Within PBE, TiVW₂N₂ [C2, no. 5] is found to have a computed bandgap energy of 0.0 eV.
AgLiO [P4/mmm, no. 123] was studied in PBEsol, where its computed bandgap energy equals 0.0 eV.
InAl₅N₆ [P3m1, no. 156] (ε_biax = -2.4% in the (0001) plane) was studied in mBJ, where its computed bandgap energy equals 2.1 eV.
Experiment gives WB2 (P63/mmc) a band gap of 0 eV (metallic, no gap). AlB2-type WB₂ was studied in MS2, where its computed bandgap energy equals 0.0 eV.
In₂Ga₃Al₃N₈ [Pm, no. 6] was studied in HSE06@PBE, where its computed bandgap energy equals 2.1 eV.
Within PBE, a freestanding sheet of ZrPI (+3% equibiaxial in-plane strain) is found to have a computed bandgap energy of 1.9 eV.
Within vdW-DF-cx, BiSbTe₃ [P2₁/m, no. 11] (ε_biax = +1% in the (001) plane) (remark: doubtful: the gap is so narrow that the bands may be crossed or inverted) is found to have a computed bandgap energy of 0.1 eV.
Within PBE, Ba₂TiVS₆ [P3̄m1, no. 164] is found to have a computed bandgap energy of 0.0 eV.
Within GW (G₀W₀@PBE), GeSiC₂ [P3m1, no. 156] is found to have a computed bandgap energy of 3.0 eV.
Experiment gives SnSe (orthorhombic distorted rock salt) a band gap of 0.9 eV (300 K, indirect). beta-SnSe was studied in rev-vdW-DF2, where its computed bandgap energy equals 0.2 eV.
Within HSE06, a freestanding sheet of SnI₂ is found to have a computed bandgap energy of 2.7 eV.
Within PBE, Na₂SO [P31m, no. 157] is found to have a computed bandgap energy of 1.1 eV.
GeSiO₄ [P321, no. 150] (+1% strain applied along the [0001] axis) was studied in PBEsol, where its computed bandgap energy equals 3.6 eV.
Within PBEsol, HfTi₃NbN₅ [I4mm, no. 107] is found to have a computed bandgap energy of 0.0 eV.
Within LDA (VWN), PtNi₃Al₄ [P4/mmm, no. 123] is found to have a computed bandgap energy of 0.0 eV.
LiSrTiH₆ [F4̄3m, no. 216] was studied in HSE06, where its computed bandgap energy equals 0.0 eV.
Experimentally, unstrained CrSi2 (C40, P6222) has a band gap of 0.35 eV (thermal gap, resistivity and Hall effect). C40 CrSi₂ [P6₂22, no. 180] ([0001] axis strained by +3%, remaining dimensions unchanged) was studied in HSE06, where its computed bandgap energy equals 1.4 eV.
Within HSE06@PBE, AlB₅N₆ [P6̄2m, no. 189] is found to have a computed bandgap energy of 5.2 eV.
CdZnW₂O₈ [P2, no. 3] was studied in PBE, where its computed bandgap energy equals 2.9 eV.
Within r²SCAN, fluorite-type CoSi₂ [Fm3̄m, no. 225] (ε_biax = -1.5% in the (111) plane) is found to have a computed bandgap energy of 0.0 eV.
zinc-blende SnC [F-43m] was studied in r²SCAN, where its computed bandgap energy equals 1.0 eV.
Within optB86b-vdW, HfZr3O8 [I-42m] is found to have a computed bandgap energy of 4.2 eV.
Experiment gives LaNbO4 (C2/c) an optical gap of 4.35 eV (from a fit that allows for excitons, at an unstated temperature, by diffuse reflectance, on a powder). Within PBE, LaNbO4 [P-4m2] is found to have a computed bandgap energy of 1.4 eV.
Mg₂HgSeTe₂ [P3m1, no. 156] (at the lattice parameters of Cd₂HgSeTe₂) was studied in r²SCAN, where its computed bandgap energy equals 1.1 eV.